Simulation summary

With PBEsol, quasi-harmonic to first order, we obtain for Pr3Ta2N6 in I4/mmm a PBEsol coefficient of linear thermal expansion (CLTE) at room temperature, averaged over the three axes of 8.4 10⁻⁶/K, a DFT-PBEsol average linear TEC in the range 300–1000 K of 9.3 10⁻⁶/K, an average Grüneisen parameter at room temperature (PBEsol) of 1.94 and a PBEsol temperature derivative of pressure at constant volume at room temperature of 4.44 MPa/K.
With r2SCAN+D4, we obtain for WAsOF7 in P-1 a volume of 15.0 Å3/atom.
Calculations on NaLaTi2O6 in P4mm with r²SCAN yield a calculated Eg^dir of 2.54 eV.
With r2SCAN+D4, we obtain for P4O9 in R-3m a formation energy from the elements of -2.02 eV/atom.
Calculations on Cs3Cu4O8 in P-1 with r²SCAN yield a crystallographic density Dx of 4.61 g/cm^3, a signed distance to the hull of all other phases (positive above) of 46 meV per atom, a cohesive energy Ec of 3.66 eV/atom and a total density of states (TDOS) at EF of 0.53 per eV per atom.
Calculations on PdMoF6 in R-3 with r2SCAN+U yield a formation energy from the elements of -2.25 eV/atom.
With r²SCAN, we obtain for Sr2BeTeO6 in Fm-3m a volume of 11.3 Å3/atom.
With r²SCAN, we obtain for Cs2Fe2O3F2 in R-3c a formation energy from the elements of -2.17 eV/atom.
With HSE06, we obtain for TeO2 in Fdd2 a calculated Eg^dir of 5.18 eV. Experimentally, TeO2 (alpha-TeO2 (paratellurite), P41212) has a smallest direct gap of 3.79 eV (powder, diffuse reflectance spectroscopy).
Calculations on KNiH3 in Pm-3m with r2SCAN+rVV10 yield a calculated Eg of 0.87 eV.
Calculations on Li3Ni3OF7 in R3m with r2SCAN+U yield a max. atomic moment of 1.69 Bohr magnetons, a saturation magnetisation μ_0M_s of 0.00 T and a ferromagnetic stabilization energy relative to the lowest competing magnetic order of -1 meV per magnetic atom.
With r2SCAN+rVV10, we obtain for AgPb2BS4 in Amm2 a formation energy from the elements of -0.43 eV/atom.
With r2SCAN+rVV10, we obtain for LiHgPO4 in P-421m a formation energy from the elements of -1.98 eV/atom.
With GGA-PBE, we obtain for MgZr2Nb in Fm-3m a bulk modulus K of 98 GPa.
Calculations on Mn3FeSnAs in Pmm2 with r²SCAN yield a formation energy from the elements of -0.14 eV/atom.
With HSE06, we obtain for Ag2Se in P4212 a calculated Eg of 0.70 eV. In experiments on Ag2Se (P212121), the band gap is 0.2 eV (polycrystal).
With r²SCAN, we obtain for SrFe2O4 in P-31m a volume of 14.4 Å3/atom. In the lab, SrFe2O4 (P21/c) shows a volume of 14.32 Å³/atom (diffraction).
With r²SCAN, we obtain for In4SbAs3 in I-42m a formation energy from the elements of -0.34 eV/atom.
Calculations on Ag2NiF6 in C2/m with r2SCAN+U yield a crystallographic density Dx of 5.43 g/cm^3, a signed distance to the hull of all other phases (positive above) of 72 meV per atom and a total density of states (TDOS) at EF of 0.02 per eV per atom.
With r2SCANh, we obtain for TlLuO2 in P63/mmc a calculated Eg^dir of 2.19 eV and a crystallographic density Dx of 10.65 g/cm^3.
Calculations on LiV2F6 in P312 with r2SCAN+U yield a max. atomic moment of 2.12 Bohr magnetons, a saturation magnetisation μ_0M_s of 0.60 T and a ferromagnetic stabilization energy relative to the lowest competing magnetic order of 12 meV per magnetic atom.
With HSE06, we obtain for Ga7Sb5Te3 in R3m a calculated Eg of 0.87 eV.
With HSE06, we obtain for Rb2TlScF6 in F-43m a net magnetization of 0.00 μB per atom.
Calculations on NaAg2TaTe4 in P-42m with r2SCAN+rVV10 yield a volume of 37.6 Å3/atom.